Calculated properties

rhombohedral thallium bismuth sulfide (TlBiS₂) in R3̄m, #166 by B3LYP -> calculated lowest direct bandgap 1.55 eV [expt.: band gap = 0.4 eV]
orthorhombic RbH₃Se₂O₆ in P2₁2₁2₁, #19 by DFT (LDA) -> a 5.767 angstrom, cell length b 5.973 angstrom, c lattice constant 17.250 angstrom [expt.: a = 5.919, b = 6.252, c = 17.951 Å (diffraction, on the paper's own axes)]
α-GeSe in Pnma by RPBE (remark: it relaxed far from the starting structure) -> static relative permittivity 9.0
orthorhombic ScSI in Pmmn, #59, on the r2SCAN+rVV10 structure by G0W0 from r²SCAN -> calculated lowest direct bandgap 3.48 eV
zircon-type neodymium vanadate by r²SCAN+D3 -> highest Γ-point phonon frequency including LO-TO splitting 960 cm^-1
cubic cadmium indium sulfide (CdIn₂S₄) in Fd3̄m, #227 by vdW-DF-cx -> a 10.877 angstrom [expt.: a = 10.797 Å]
cubic silicon diphosphide by DFT-PBEsol -> a 5.693 angstrom [expt.: a = 5.691 Å (diffraction)]
M'-YTaO4 in P2/c by PBE+D3 -> a 5.121 angstrom, cell length b 5.462 angstrom, c lattice constant 5.311 angstrom, lattice angle β 96.53 degrees [expt.: a = 5.109, c = 5.296 Å (powder, synchrotron X-ray diffraction, on the paper's own axes)]